{"formula": "spinel zinc thiochromite", "sg": "Fd-3m, No. 227", "xc": "optB86b-vdW", "compression modulus [GPa]": 92, "observed": "bulk modulus = 96 GPa (300 K, synchrotron powder XRD in a diamond anvil cell with helium)"}